According to TM, VPt$_5$ (P4/mmm, tetragonal) has a V/N of 14.7 A^3/atom. According to DFT (r2SCAN), Zn$_5$S$_3$Se$_2$ (Cm, monoclinic) has a V/N of 20.8 A^3/atom. At the PET-OMAD-S (machine-learned potential) level, Rh$_2$PdAuNi$_4$Ge$_4$ (I4mm, tetragonal) shows a V/N of 13.2 A^3/atom. According to WC, MgGeN2 (I-42d) has a V/N of 12.0 A^3/atom. At the DFT (r2SCAN) level, PdCo2Sn4 (R-3m) shows a V/N of 18.8 A^3/atom. At the rev-vdW-DF2 level, CuRh$_2$Al$_4$ (Cmmm, orthorhombic) shows a V/N of 14.6 A^3/atom. At the DFT (r2SCAN) level, HfV$_2$Rh$_9$ (P-3m1, trigonal) (-0.8% equibiaxial strain in (0001)) shows a V/N of 13.8 A^3/atom. At the PET-OMat-S (machine-learned potential) level, 8H-ZnS (P63mc) shows a V/N of 20.2 A^3/atom. In the lab, it shows a volume of 19.71 Å³/atom (8-layer polytype, diffraction). According to DFT (PBEsol), Mg$_5$ZnO$_6$ (P-3m1, trigonal) (P = 10 GPa) has a V/N of 8.9 A^3/atom. At the OFR2 level, HfSiO4 (I41/amd) (+2% biaxial strain in the (100) plane) shows a V/N of 11.0 A^3/atom. Measurements on unstrained HfSiO4 (I41/amd) find a volume of 10.73 Å³/atom (diffraction). According to PET-OMat-S+D3(BJ) (machine-learned potential), Hg$_4$Te$_3$Se (Pm, monoclinic) has a V/N of 30.9 A^3/atom. At the HISS level, TiPd$_7$ (Fm-3m, cubic) (-1.5% equibiaxial strain in (001)) shows a V/N of 14.6 A^3/atom. According to DFT (PBEsol), K2LiSb (F-43m) has a V/N of 29.6 A^3/atom. According to DFT-LDA, Hf$_4$RhIn (P4/mmm, tetragonal) has a V/N of 19.3 A^3/atom. According to DFT (r2SCAN), BaY$_3$ (P4/mmm, tetragonal) has a V/N of 38.5 A^3/atom. At the DFT (r2SCAN) level, TiAuZnSi (Pmmm, orthorhombic) shows a V/N of 15.1 A^3/atom. At the mBEEF level, Ruddlesden-Popper Ba2SnO4 (I4/mmm) (+1% uniaxial strain along [001]) shows a V/N of 16.7 A^3/atom. Experimentally, unstrained Ba2SnO4 (I4/mmm) has a volume of 16.17 Å³/atom (diffraction). At the DFT (r2SCAN) level, LiCu$_3$SSe (P3m1, trigonal) shows a V/N of 20.5 A^3/atom. According to DFT-LDA, Hf$_5$TiSn$_2$ (I4/mmm, tetragonal) has a V/N of 19.8 A^3/atom. At the SCAN level, Sn$_2$CSi$_5$ (Cmm2, orthorhombic) shows a V/N of 20.3 A^3/atom. At the r²SCAN+rVV10 level, ScSbS$_2$F$_2$ (Pmn2$_1$, orthorhombic) shows a V/N of 20.3 A^3/atom. At the DFT (PBEsol) level, In$_2$AlAs$_2$Sb (I-4m2, tetragonal) (P = 6 GPa) shows a V/N of 25.8 A^3/atom. At the SOGGA level, Hg2Mg4SeTe5 (P3m1) shows a V/N of 32.5 A^3/atom. At the r²SCAN+SOC level, Pd4CuAl3 (P4/mmm) shows a V/N of 13.9 A^3/atom. According to HISS, BaSr$_3$SiGe$_3$ (Pmm2, orthorhombic) has a V/N of 29.4 A^3/atom. At the rMS-RPBEl level, Ge3Si (R3m) (+1% biaxial strain in the (0001) plane) shows a V/N of 22.8 A^3/atom. At the SevenNet-0 (machine-learned potential) level, ZrS2 (Fd-3m) shows a V/N of 23.9 A^3/atom. According to r²SCAN+D3(BJ)-ATM, V$_4$AlC$_2$P (P-6m2, hexagonal) has a V/N of 11.3 A^3/atom. At the r²SCAN+D3(BJ) level, Al3GaSe8 (P1) shows a V/N of 25.9 A^3/atom. According to rVV10, BiN$_2$F$_5$ (Immm, orthorhombic) has a V/N of 17.7 A^3/atom. According to DFT (PBEsol), PbHg$_5$S$_2$Te$_4$ (P3m1, trigonal) has a V/N of 32.8 A^3/atom. At the GAM level, SnSiGe$_2$ (Pmm2, orthorhombic) shows a V/N of 26.5 A^3/atom.